Computed values

RuCuCo [Pmm2, No. 25] by PET-OMat-S (machine-learned potential) -> modulus of rigidity (Hill average) 85.80 GPa, Hill-averaged Young's modulus 222.9 GPa, ν_VRH 0.299, isotropic aggregate VP 5.465 km s⁻¹, polycrystalline transverse sound velocity 2.925 km s⁻¹, Debye temperature ΘD from the average sound velocity 420.9 K
Pd3In7 [Im-3m], -1.2% uniaxial strain along [001] by MACE-MPA-0 (machine-learned potential) -> atomic volume 22.0 A^3/atom
RbHg2GaTe4 [I222, No. 23] by LDA -> average electron effective mass 0.17 m0
TaAg2Al2Ge [I4/mmm] by WC -> electronic density of states near the Fermi level (within about 0.4 eV) 0.376 states/eV per atom
Rh3CoCu6Al2 [Cm, No. 8] by r2SCAN -> magnetization M 0.23 μB/atom
CdZnSe2 [P3m1, No. 156] by LDA -> E_f -0.50 eV/atom
P2-sodium cobalt oxide [P63/mmc, No. 194], applied [1-100]–[0001] shear of +3% by PBEsol (remark: doubtful) -> hole conductivity effective mass (directional harmonic mean) 4.440 m0
orthorhombic AgCNS, (001) biaxial strain, ε = +3% by r2SCAN -> calculated direct band gap 2.646 eV
Hf5Al4 [P63/mcm, No. 193] by PBEsol -> E_f -0.33 eV/atom
Pb2HgSnTe4 [R3m] by PET-OMAD-S (machine-learned potential) (remark: without LO-TO splitting) -> highest optical phonon frequency at Γ 125 cm⁻¹
SeO3 (selenium trioxide) [P-421c, No. 114], at a pressure of 6 GPa by r2SCAN+D3(BJ) -> a-axis length 9.182 Å, c-axis length 4.615 Å, ρ 4.335 g/cc, avg. NN distance rNN 1.635 Å, minimum distance from Se to its nearest neighbors 1.585 Å, longest Se–neighbour distance in the first coordination sphere 1.592 Å [observed: SeO3 (P-421c) at ambient pressure: a = 9.636, c = 5.28 Å (diffraction); SeO3 (tetragonal, P-421c) at ambient pressure: density 3.44 g/cm³ (298 K)]
PdAgZnAl [F-43m, No. 216] by HSE06 -> lowest Γ-point phonon frequency excluding acoustic modes (imaginary reported as negative) 111.2 cm⁻¹